Calculated properties

Al(CH3CH(CH2)CH3)3Cl* + Ir(CO)3* → Al(CH3CH(CH2)CH3)2Cl* + Ir(CH3CH(CH2)CH3)(CO)3* on the Al/Ir-terminated IrAl(110) surface was studied in harmonic transition-state theory on RPBE//rev-vdW-DF2 (remark: an adsorbate has partly split; the barrier may be far too high, as the path may not begin at the reactant's lowest pose; the path may not begin at the reactant's pose), where its log10 of the reverse rate coefficient in s⁻¹ per surface site at 300 °C, for unit coverages of the reacting species equals -7.2.
Co_3 on clean β-Mo2N(001) (lowest-energy isomer identified, without surface reaction) was studied in r2SCAN+rVV10 (remark: this method missed its lab check; rests on an intact structure that is metastable against reacting with the surface; the slab's magnetism may be an artefact; its magnetic state differs between methods), where its energy released per atom when isolated adatoms aggregate into the cluster (positive if exothermic) equals 0.23 eV, its dissociation energy for loss of one atom as an isolated adatom equals 0.73 eV and its E_b/n relative to isolated gas-phase atoms (positive = bound) equals 3.99 eV.
the aqueous cleavage of the Hf-O bond of Hf(OH)3-OY(OH)2(H2O) (a cluster model of doped or mixed HfO2) by HF (3 additional explicit H₂O, etchant at 1 mol L⁻¹, path starting with binding of the new group at the metal center) was studied in PBE0-D3(BJ)/SMD//B3LYP-D4 (remark: this method missed its lab check; includes the metal's uptake of water; the metal may hold too few waters; forms with a further bridge, which can be much lower, were left out), where its ΔG of the reactant complex vs. separated reactants (25 °C) equals -88.9 kJ/mol, its free energy of the Hf–F bond-forming transition state TS1 relative to the isolated reactants at 25 °C equals -63.6 kJ/mol, its G(intermediate) − G(separated reactants) at 25 °C (bond intact, new non-aqua ligand on the metal) equals -131.2 kJ/mol, its G(TS2) − G(separated reactants) for the Hf–O bond-breaking step at 25 °C equals -76.8 kJ/mol and its Gibbs free energy change from the separated reactants to the product complex at 25 °C equals -97.3 kJ/mol.
The ligand transfer F* + Hhfac → hfac* + HF, which hands hfac to a top Al atom (originally bonded to 5 F) on amorphous AlF3 (1.39 nm² slab cell) was studied in RPBE//r2SCAN+rVV10 (remark: not checked against measurements; one site of one small amorphous model; the product has a lower form), where its reaction energy at infinite separation of both reactants and products equals 1.34 eV and its E_des of the gaseous product equals 0.23 eV.
Within ωB97M-V//ωB97X-D3(BJ), the gas-phase dissociative ionization e⁻ + MeC≡CMe → CH3CC⁺ (rearranged) + CH3 + 2 e⁻ (parent molecule: 2-butyne) is found to have a thermodynamic threshold energy at 0 K of 13.85 eV.
the gas-phase reaction ZnH(NMe2) → ZnH2 + MeN=CH2 was studied in transition-state theory on CCSD(T)//PBE0-D3(BJ) (remark: not checked against measurements), where its base-10 logarithm of the high-pressure limiting rate constant (in s⁻¹) at 200 °C equals -5.3, its base-10 logarithm of the high-pressure limiting rate constant (in s⁻¹) at 300 °C equals -2.0 and its base-10 logarithm of the high-pressure limiting rate constant (in s⁻¹) at 400 °C equals 0.4.
Within r2SCAN on r2SCAN+rVV10 geometries, a surface Cu atom (bonded to 9 Cu, and to C of the adsorbate; 0.1 Å above the adsorbate-free surface's top heavy atom; one of 3 alike) beside the adsorbed product of the step SiMe3* → SiMe2* + Me* (earlier: SiMe3(NMe2) dissociates at its bond to NMe2) on bare Cu(111) (coverage 1.14 per nm²) (remark: the product may have lower forms) is found to have a Bader atomic charge q(Cu) in the electronic ground state of 0.12 e, a Cu Bader charge (core-hole state, incl. hole charge) of 0.61 e and a range of initial-state Cu 2p3/2 core-level shifts among like atoms (max − min) of 0.12 eV.
Within DFT (r2SCAN), the polar Pca2₁ phase of Hf0.5Zr0.5O2 with 3.12 cat.% Ca and compensating vacancies on 1.56% of O sites ((111)-oriented film at +1% epitaxial strain, biaxial, one Zr16Hf15CaO63 special quasirandom structure, uniform switching through the t-phase) (remark: not checked against measurements) is found to have a switching barrier E_b of 41.0 meV per formula unit, an energy of the switched state referenced to the as-built state, dopants staying on the same sites of 12.8 meV per formula unit and a c-axis spontaneous polarization, half the polarization change on switching of 44.9 μC cm⁻².
The reaction SiMe2(nOct)(NMe2) → SiMe2(nOct)* + NMe2* (SiMe2(nOct)(NMe2) = (dimethylamino)dimethyl(octyl)silane) on a-Al2O3 with an OH site density of 7.2 sites/nm² (lateral cell area 2.22 nm², under 10 Pa of gas) was studied in transition-state theory on optB88-vdW//r2SCAN+rVV10 (remark: r2SCAN+rVV10 missed its lab check on sticking probabilities; a lower path may exist; crowded by its periodic images; one patch of a glass that a learned potential made; other bonds change too; the product can fall back, so it assumes a further step that takes 1 s; the slab has a lower form; with estimated vibrations), where its log10 of the site-normalised net rate (s⁻¹) at 150 °C, parallel reactions not considered equals -11.2, its log10 of the site-normalised net rate (s⁻¹) at 250 °C, parallel reactions not considered equals -8.5, its log10 of the site-normalised net rate (s⁻¹) at 350 °C, parallel reactions not considered equals -10.1 and its log10 of the site-normalised net rate (s⁻¹) at 450 °C, parallel reactions not considered equals -11.2.
Within DFT (r2SCAN), single-layer NbOI2 with the NbOI2 structure (biaxial strain: +2%, starting geometry for relaxation: polar) (remark: not checked against measurements) is found to have a calculated band-gap energy of 1.3 eV.
Within PBE0-D3(BJ)/SMD//B3LYP-D4 with no outer waters, the aqueous conversion of [Mn(C6H5N3)(H2O)5]²⁺ (octahedral, sextet, ligand bound by 1 ring N, protonated at ring N) to [Mn(C6H5N3)(H2O)4]²⁺ (trigonal bipyramidal, sextet, ligand bound by 1 ring N, protonated at ring N) (balanced by liquid water; ligand, in any protonation state: benzotriazole) (remark: not checked against measurements) is found to have a standard Gibbs free energy change at 25 °C of 13.5 kJ/mol.
perovskite-structured LaAlO3 ((001) film, -2% epitaxial strain, I4/mcm structure) was studied in DFT (LDA) (remark: not checked against measurements), where its calculated band-gap energy equals 3.2 eV.
the reaction Ti(CH3)CpCl2* + H* → TiCpCl2* + CH4* on Al-terminated Al3Ti(110) was studied in harmonic transition-state theory on r2SCAN+rVV10//rev-vdW-DF2 (remark: the same calculation in rev-vdW-DF2 missed its lab check on barriers; the barrier may be far too high, as the path may not begin at the reactant's lowest pose), where its log10 of the forward rate constant in site⁻¹ s⁻¹ at 200 °C and unit coverages equals 1.7, its log10 of the forward rate constant in site⁻¹ s⁻¹ at 300 °C and unit coverages equals 3.8 and its log10 of the forward rate constant in site⁻¹ s⁻¹ at 400 °C and unit coverages equals 5.2.
An In atom (bonded to 5 O; 3.30 Å from the defect) at interstitial H (charge +1; as a hydroxyl; nearest metals Zn at 2.3 Å, Ga at 2.4 Å, Zn at 2.7 Å, In at 2.8 Å and Ga at 2.9 Å) in amorphous 3:1:2 indium-gallium-zinc oxide was studied in HSE06 on r2SCAN geometries (remark: such values missed their lab check, which had only other elements; a learned potential made the glass), where its C_Q(¹¹⁵In) equals -304 MHz.
Hf(OMe)4 adsorbed on bare Mo(110) (coverage 0.89 per nm², intact) was studied in r2SCAN+rVV10, where its shortest bond length between an Hf atom of the adsorbate and an Mo atom of the surface equals 2.78 Å, its shortest bond length between an O atom of the adsorbate and an Mo atom of the surface equals 2.11 Å, its largest-magnitude change in Hf-O bond length on adsorption (signed) equals 0.201 Å and its largest-magnitude change in C-O bond length on adsorption (signed) equals 0.029 Å.
Within DFT-PBEsol, the polar Pca2₁ phase of Hf0.5Zr0.5O2 with 12.5 cat.% La and compensating vacancies on 3.12% of O sites (0 GPa, Hf14Zr14La4O62 quasirandom supercell, single configuration, single domain, 1-axis on the long axis, 3-axis on the polarization vector as defined from cubic fluorite) (remark: not checked against measurements) is found to have an elastic stiffness constant C11 of 301 GPa, an elastic stiffness constant C22 of 337 GPa, an elastic stiffness constant C33 of 356 GPa, an elastic stiffness constant C23 of 129 GPa, an elastic stiffness constant C13 of 115 GPa and an elastic stiffness constant C12 of 121 GPa.
The reaction O-[C4H12NSi]* + Ti(NMe2)4 → O-Ti(NMe2)3* + [C4H12NSi]NMe2 (Ti(NMe2)4 = tetrakis(dimethylamido)titanium) at a full inhibitor layer of bis(dimethylamino)dimethylsilane (bound by SiMe2(NMe2)2 + H* → SiC4H12N* + C2H7N; 2.1 per nm²) on amorphous SiO2 with 4.1 OH per nm² (1.45 nm² cell, gas at 10 Pa) was studied in transition-state theory on rev-vdW-DF2//r2SCAN+rVV10 (remark: not checked against measurements; an unconfirmed saddle; one patch of a glass that a learned potential made; the slab has a lower form; with estimated vibrations), where its log10 of the site-normalised net rate (s⁻¹) at 150 °C, parallel reactions not considered equals -25.0, its log10 of the site-normalised net rate (s⁻¹) at 250 °C, parallel reactions not considered equals -21.0 and its log10 of the site-normalised net rate (s⁻¹) at 350 °C, parallel reactions not considered equals -18.2.
polar orthorhombic (Pca21) Hf0.5Zr0.5O2 with Ti on 6.25% of the cation sites (clamped to the polar phase's (111) plane at -3% biaxial strain, in its own lowest orientation, one quasi-random Hf15Zr15Ti2O64 cell) was studied in DFT (r2SCAN) (remark: not checked against measurements), where its total energy relative to the ferroelectric orthorhombic (Pca2_1) film equals -0.9 meV per formula unit.
Within transition-state theory on rev-vdW-DF2//r2SCAN+rVV10 (no better than guessing on published processes), the initial uptake of bis(ethylcyclopentadienyl)ruthenium after the inhibitor methanethiol (100 Pa; a layer with a one-molecule gap in each cell wherever it stays) on clean TiN(100) vs. amorphous Si3N4 (4.3 NH2/nm², 4.3 NH/nm²) (precursor gas at 10 Pa) (remark: this method missed its lab check on sticking probabilities; first steps on ideal surfaces, not a film's selectivity; one patch of a glass that a learned potential made; the slab has a lower form; this approach missed its lab check on selectivity; uptake on Si3N4 is rough; uptake on TiN(100) is rough) is found to have an orders of magnitude in uptake-rate ratio, TiN(100) over Si3N4, at 150 °C of -4.9, an orders of magnitude in uptake-rate ratio, TiN(100) over Si3N4, at 250 °C of -3.9 and an orders of magnitude in uptake-rate ratio, TiN(100) over Si3N4, at 350 °C of -3.2.
Within RPBE//rev-vdW-DF2, the elementary step CHCHCHCHCH* + O* → CHCHCHCHC* + OH* on Ru(0001) is found to have an E_act vs. separately adsorbed reactants of 1.37 eV.
Within DFT-PBEsol, Y–vacancy pair on the Al sublattice in YAl2 [Fd-3m] (remark: the same calculation in r2SCAN missed its lab check on diffusion in compounds) is found to have an E_mig of 1.39 eV and a Q (formation plus migration), stoichiometric crystal at 300 °C of 4.24 eV.
Within DFT-PBEsol, perovskite-structured GdScO3 ((001) film at +3% biaxial strain, space group Cc, pseudocubic axes a ≤ b, single domain at 0 K and fixed strain) (remark: not checked against measurements) is found to have a lowest principal static k-value of 18.5, an intermediate principal static relative permittivity of 20.3 and a static dielectric constant κ along the highest-permittivity principal axis of 22.4.
Interstitial O in monoclinic HfO2 [P21/c] (charge 0, on the O site with 3 Hf at 2.04 to 2.14 Å, atom: Hf with 8 O at 2.07 to 2.29 Å, 2.2 Å from the defect) was studied in HSE06 ΔSCF on r2SCAN geometries (remark: such values missed their lab check, which had only other elements; the frozen core may make Hf's shifts 10 to 20% too large), where its Hf 4f core-electron binding energy shift (ΔCEBE) relative to the pristine lattice equals 0.28 eV.
the gas-phase reaction CHBr3 → CHBr2 + Br was studied in ωB97M(2)//PBE0-D3(BJ), where its BDE_298 equals 252.8 kJ/mol.
Within transition-state theory on optB88-vdW//r2SCAN+rVV10, the reaction Ru(tmm)(CO)3 → Ru(tmm)(CO)2* + CO* (Ru(tmm)(CO)3 = tricarbonyl(trimethylenemethane)ruthenium) at a full inhibitor layer of trichloro(propyl)silane (bound by Si(nPr)Cl3 → SiC3H7Cl2* + Cl*; 1.7 per nm²) on clean (100)-oriented TiN surface (lateral cell area 1.78 nm², under 10 Pa of gas) (remark: not checked against measurements; from a constrained structure, not a true saddle; with estimated vibrations) is found to have an Arrhenius activation energy of the surface reaction starting from the adsorbed state at 250 °C of 1.54 eV, a log10 of the surface reaction rate constant relative to the adsorbed state, k in s⁻¹, T = 250 °C of -1.8, a decadic logarithm of the reverse reaction rate constant, k in s⁻¹, at 250 °C of 2.2 and a log10 of the site-normalised forward rate (s⁻¹) at 250 °C, reverse step neglected of -5.3.
Ni3Mg2Si [R-3m] was studied in DFT (r2SCAN), where its cell length a equals 4.9487 Å and its lattice parameter c equals 10.9702 Å. Experimentally, it has a = 5.004, c = 11.089 Å.
The initial uptake of (2,4-dimethylpentadienyl)(ethylcyclopentadienyl)ruthenium after the inhibitor aniline (100 Pa; a layer with a one-molecule gap in each cell wherever it stays) on bare Ru(0001) surface versus a methylated amorphous SiO2 surface used to model SiOCH, with 2.8 Si-CH3 and 1.4 OH per nm² (precursor gas at 10 Pa) was studied in transition-state theory on r2SCAN+rVV10 (no better than guessing on published processes) (remark: this method missed its lab check on sticking probabilities; first steps on ideal surfaces, not a film's selectivity; one patch of a glass that a learned potential made; the limits are for a further step that takes 1 s or no time; the slab may have a lower form; this approach missed its lab check on selectivity; uptake on Ru(0001) may be too high; uptake on SiOCH is rough), where its lower bound on log10 of the ratio of uptake rates, Ru(0001) to SiOCH, at 150 °C equals 11.2 and its upper limit of the log10 uptake-rate ratio Ru(0001)/SiOCH at 150 °C equals 12.7.
Within RPBE ΔSCF on r2SCAN+rVV10 geometries, a Si atom (in Cl2HSi; bonded to H and 2 Cl, and to Si of the surface) of reacted SiHCl3 (split into Cl2HSi (on Si and Ti) and Cl (on Ti)) on clean C54-TiSi2(001) (coverage 0.64 × 10¹⁴ cm⁻²) (remark: its lab check passed, but had no case like this; the thin slab distorts; the surface is metastable, as it has a lower form; other products may be lower) is found to have a Si 2p3/2 BE (vs. E_F, one-point calibration to experiment) of 101.58 eV and a XPS chemical shift of Si 2p3/2 from the substrate component of 2.50 eV.
Within hybrid DFT (HSE06), the point defect Au_Si in beta-trisilicon tetranitride (charge 0, spin 1/2, about C1 symmetry, nucleus: N with 3 Si at 1.73 to 1.74 Å, 2.67 Å from the atom with the most spin) (remark: the ground state is unsure) is found to have a N_p↑ − N_p↓ in the atom's PAW sphere of 0.021 electrons.
the gas-phase dissociation GeMe2(vinyl)⁻ → GeMe(vinyl)⁻ + CH3 was studied in ωB97M-V//ωB97X-D3(BJ) (remark: not checked against measurements), where its 0 K dissociation energy equals 2.60 eV.
SiH2F2* on Si-terminated NbSi2(10-12) was studied in RPBE//rev-vdW-DF2 (remark: the same calculation in rev-vdW-DF2 missed its lab check; some starts fell apart, so it may be short-lived), where its adsorption energy (negative values indicate binding) equals -0.16 eV and its formation energy relative to HF(g), SiH4(g) and H2(g) equals -2.38 eV.
an isolated slab with 5 metal-atom layers built from bulk ferroelectric Pca21 ZrO2 in the (111) orientation (polar axis [001], NH3-covered surfaces (1 NH3/46 Å² each)) was studied in PBEsol on r2SCAN+rVV10 geometries (remark: not checked against measurements), where its parent-crystal ΔE vs. bulk monoclinic (P21/c) equals 52.3 meV per cation.